Simulation summary

When Bi substituting for Te in CdTe (space group P3m1) (1 in 18) is calculated with MACE-MPA-0 (machine-learned potential), the energy of substitution is 1.36 eV.

We ran r²SCAN+D3(BJ) on a 2D form of ordered W₀.₅Mo₀.₅S₂ (space group Cm) (2 monolayers) and found that its calculated electronic band gap is 1.34 eV. Measurements on W0.5Mo0.5S2 (alloy, P63/mmc) find an optical gap of 1.87 eV (1 layer, reflectance contrast at room temperature).

When a neutral C interstitial defect in Al1 Cu1 (space group R3̄m) (32-site supercell) is calculated with DFT-PBEsol, the average DOS within approximately ±0.4 eV of the Fermi level is 0.321 states/eV per atom.

When Cu1 Hf1 (space group Pm3̄m) is calculated with DFT-PBE, the average DOS within approximately ±0.2 eV of the Fermi level is 1.411 states/eV per atom and the mean Fermi velocity ⟨v_F⟩ is 2.632 10⁵ m/s.

We ran DFT (LDA) on As8 Ge1 K4 Na4 Si3 (space group C2) (remark: doubtful: it includes the strain energy of another functional's geometry) and found that its enthalpy of formation is -0.35 eV/atom.

We ran WC on Ge1 Lu1 Nb1 O8 Si1 (space group I4̄m2) and found that its average electron effective mass is 2.39 m₀.

When Ag1 Cu2 Ni1 (space group P4mm) is calculated with DFT (r2SCAN), the cell volume per atom is 12.6 Å^3/atom.

We ran DFT (r2SCAN) on a neutral Pd antisite on the Si site (next to 2 Ni, 2 Pd and 5 Ru) in Ni3 Pd1 Ru4 Si4 (space group Pm) (relative to the pure elements, supercell of 24 atoms) and found that its formation enthalpy is 2.83 eV.

We ran DFT (r2SCAN) on S substituting for Sb (site 6 of 6) in In2Ga3AlSb6 (space group P3m1) (1 in 18) and found that its energy of substitution is -0.01 eV.

When the (11-20) surface of HfZrCN (space group R3m) (6.5 Å film) is calculated with SevenNet-l3i5 (machine-learned potential), the surface energy γ is 2.60 J/m2.

When a P-on-O substitution in tetragonal GeO₂ (1 out of 16) is calculated with DFT (r2SCAN), the net spin magnetization integrated over the cell is 1 Bohr magnetons and the maximum spin magnetic moment on a single atom is 0.436 Bohr magnetons.

When a (010)-oriented surface of Ag2 Al3 Co2 (space group Cm) (5.7 Å thick film) is calculated with PW91 (remark: doubtful: it includes the strain energy of another functional's geometry), the surface energy γ is 1.72 J/m2.